Computed values

We ran HISS on B2 CoGa (Pm-3m, cubic) (P = 5 GPa) and found that its calculated band-gap energy is 0.00 eV.
When Sc3Ir2Zn (P4/mmm) (on the lattice of Sc3Co2Zn) is calculated with LDA (VWN)+SOC, the mean density of states in a window of roughly ±0.2 eV centred on E_F is 0.388 states/eV per atom.
We ran r2SCAN+D4 on triclinic C6Al2Cl10N2S4 (P-1, triclinic) (remark: doubtful) and found that its hole conductivity effective mass (directional harmonic mean) is 2.946 m₀.
We ran GLLB-SC on chalcopyrite AgAlS2 (I-42d) (+4.5% shear strain between [110] and [001]) and found that its calculated minimum direct energy gap is 3.719 eV. When unstrained AgAlS2 (I-42d) is measured, the band gap is 3.13 eV (single crystal, room-temperature gap).